Task: estimate the PET-OMat-S (machine-learned potential) result for MnNi₂ (space group C2/m, monoclinic) (ε_[010] = +1.5%, uniaxial).
Answer: cell volume per atom 11 Å³ per atom

Task: estimate the PET-MAD-S 1.6 (machine-learned potential) result for NiPtSi₄Zr₂ (space group Cmc2₁, orthorhombic).
Answer: cell volume per atom 16 Å³ per atom

Task: estimate the PET-OMAD-S (machine-learned potential) result for Ni6BBi2 (space group Fm-3m) (-1% uniaxial strain along [110]).
Answer: cell volume per atom 13 Å³ per atom

Task: estimate the PET-MAD-S 1.6 (machine-learned potential) result for cubic perovskite BaNbO3 (space group Pm-3m) (at 12 GPa).
Answer: cell volume per atom 13 Å³ per atom
When BaNbO3 (Pm-3m) at ambient pressure is measured, the volume is 13.18 Å³/atom (diffraction).

Task: estimate the LDA result for SSe₄TeW₃ (space group Cm, monoclinic) (at p = 4 GPa).
Answer: cell volume per atom 19 Å³ per atom

Task: estimate the PBEsol result for AuGaSc (space group P6̄m2, hexagonal).
Answer: cell volume per atom 18 Å³ per atom

Q: What does HSE06 give for AgF₅Mg₂ (space group Cmcm, orthorhombic)?
A: The cell volume per atom is 13 Å³ per atom.

Q: What does r2SCAN give for HgPbSeTe (space group P3m1, trigonal)?
A: The cell volume per atom is 38 Å³ per atom.

Task: estimate the r2SCAN result for ordered Si₀.₅Ge₀.₄Sn₀.₁ (space group Imm2, orthorhombic) (ε_[001] = +1.2%, uniaxial).
Answer: cell volume per atom 23 Å³ per atom

Task: estimate the PBEsol result for CdSSnTe (space group I4̄m2, tetragonal).
Answer: cell volume per atom 25 Å³ per atom

Task: estimate the PBEsol result for Nb2Mo5Co (space group Pmmm).
Answer: cell volume per atom 15 Å³ per atom

Q: What does SevenNet-l3i5 (machine-learned potential) give for Cu₂GeHgS₂Te₂ (space group C2, monoclinic)?
A: The cell volume per atom is 25 Å³ per atom.

Task: estimate the PET-OMat-S (machine-learned potential) result for HfO₃Zn (space group R3c, rhombohedral).
Answer: cell volume per atom 12 Å³ per atom

Task: estimate the r2SCAN result for MnNiY (space group Pmma, orthorhombic).
Answer: cell volume per atom 17 Å³ per atom

Q: What does r2SCAN give for C₂KO₂Rb (space group Cmcm, orthorhombic) (ε_[010] = +1.5%, uniaxial)?
A: The cell volume per atom is 18 Å³ per atom.

Q: What does PBEsol give for MgZn2O3 (space group P3m1) (-1.2% uniaxial strain along [11-20])?
A: The cell volume per atom is 12 Å³ per atom.